Simulation summary

Q: What does DFT-r2SCAN give for orthorhombic GdPS in No. 62?
A: The bulk modulus is 89 GPa.

Task: estimate the DFT-r2SCAN result for rhombohedral zinc thioaluminate (ZnAl2S4) in No. 160.
Answer: formation energy -1.08 eV per atom

Task: estimate the r²SCAN+U result for monoclinic iron(III) niobate in No. 13.
Answer: theoretical least direct gap 2.76 eV
In the lab, FeNbO4 (P2/c) shows an optical gap of 2.04 eV (monoclinic, powder, diffuse reflectance).

Task: estimate the r²SCAN+U result for monoclinic Be2MnO4 in No. 12.
Answer: net magnetic moment 0.00 μB per atom

Task: estimate the PBE+U result for cubic NaMn3Nb4O12 in No. 204 (remark: the magnetic order is undecided).
Answer: largest atomic moment 4.21 μB, magnetisation 0.70 T, size of the spin polarisation at Fermi level 13 % and lead of parallel spins over the best other order 5 meV per magnetic atom

Q: What does DFT-PBE give for orthorhombic Fe2NiGa in No. 74?
A: The largest atomic moment is 2.64 μB, the magnetisation is 1.18 T, the size of the spin polarisation at Fermi level is 8 % and the lead of parallel spins over the best other order is 164 meV per magnetic atom.
In experiments on Fe2NiGa (inverse Heusler, Hg2CuTi type, F-43m), the saturation moment per atom is 1.222 μB (SQUID magnetometry).

Q: What does r²SCAN+rVV10 give for triclinic CsGa27Ge25Te26 in No. 1 (spin-restricted)?
A: The formation energy is -0.28 eV per atom.

Task: estimate the DFT-HSE06 result for hexagonal CsTl3F4 in No. 186.
Answer: theoretical band gap 3.94 eV

Task: estimate the DFT-PBE result for hexagonal Ca3Bi in No. 194.
Answer: volume 33.7 Å³ per atom

Task: estimate the DFT-r2SCAN result for trigonal Ca2Si3 in No. 156.
Answer: formation energy -0.23 eV per atom

Q: What does DFT-r2SCAN give for tetragonal Eu2ON in No. 123?
A: The net magnetic moment is 3.25 μB per atom.

Q: What does DFT-r2SCAN give for orthorhombic Pb2La2O7 in No. 74?
A: The density is 8.00 g/cm³, the energy above competing phases is 64 meV/atom and the cohesive energy is 5.30 eV/atom.

Q: What does DFT-HSE06 give for Rb2La2ZnS5 in P3m1?
A: The theoretical least direct gap is 3.19 eV.

Task: estimate the r²SCAN+rVV10 result for orthorhombic ordered FrI0.5Br2.5 in No. 69.
Answer: formation energy -1.06 eV per atom

Q: What does DFT-PBE give for tetragonal ordered Sn0.125Si0.875 in No. 121?
A: The volume is 22.1 Å³ per atom.

Task: estimate the r²SCAN+U result for trigonal Rb2Fe4O7 in No. 162.
Answer: theoretical band gap 2.33 eV

Q: What does DFT-r2SCAN give for Rb2RhH5 in Cmcm?
A: The formation energy is -0.24 eV per atom.

Q: What does DFT-PBE give for tetragonal Li3BeMnN4 in No. 111?
A: The net magnetic moment is 0.00 μB per atom.

Task: estimate the DFT-r2SCAN result for triclinic AgP4I in No. 2.
Answer: formation energy -0.09 eV per atom

Q: What does r²SCAN+rVV10 give for orthorhombic CoGaS3 in No. 36?
A: The formation energy is -0.49 eV per atom.

Task: estimate the DFT-r2SCAN result for tetragonal Ba2ScHO3 in No. 107.
Answer: net magnetic moment 0.00 μB per atom

Task: estimate the DFT-PBE result for tetragonal thallium tetrafluoroborate (TlBF4) in No. 141.
Answer: formation energy -2.64 eV per atom

Q: What does DFT-HSE06 give for KLaTiO4 in P4/nmm?
A: The theoretical least direct gap is 4.25 eV.
As measured, it has a band gap of 4.09 eV (powder).

Q: What does DFT-HSE06 give for triclinic K4MgTe3O12 in No. 1?
A: The theoretical least direct gap is 3.15 eV.